Simulation summary

| formula | space group | system | method | result | observed |
|---|---|---|---|---|---|
| Pb3Ge5Se2Te6 | Cm | +1% uniaxial strain along [100] | r2SCAN meta-GGA | a-axis length 8.002 Å; b-axis length 4.275 Å; ρ 6.607 g/cm³; average nearest-neighbor distance 2.807 Å; d_min(Ge–first shell) 2.555 Å; maximum distance from Ge to its first-shell neighbors 3.518 Å | - |
| GaCaNO | No. 29 | - | HSE06 hybrid DFT | a-axis length 5.915 Å; b-axis length 7.161 Å; cell length c 5.290 Å; ρ 4.144 g/cm³; average nearest-neighbor distance 2.020 Å | - |
| Ti2CoS4 | No. 12 | at 2 GPa | DFT (PBEsol) | a-axis length 12.22 Å; b-axis length 3.296 Å; cell length c 5.673 Å; ρ 4.607 g/cm³; average nearest-neighbor distance 2.295 Å | Ti2CoS4 (C2/m): b = 3.404 Å (neutron powder diffraction, on the paper's own axes) |
| hexagonal dilithium peroxide | - | +0.75% uniaxial strain along [1-100] | HSE06 hybrid DFT | a-axis length 3.135 Å; cell length c 7.609 Å; ρ 2.365 g/cm³; average nearest-neighbor distance 1.774 Å; d_min(Li–first shell) 1.954 Å; maximum distance from Li to its first-shell neighbors 2.156 Å | unstrained LiO (P63/mmc): a = 3.142, c = 7.65 Å (experimental geometry quoted from Föppl); unstrained LiO (hexagonal, P63/mmc): density = 2.363 g/cm³ |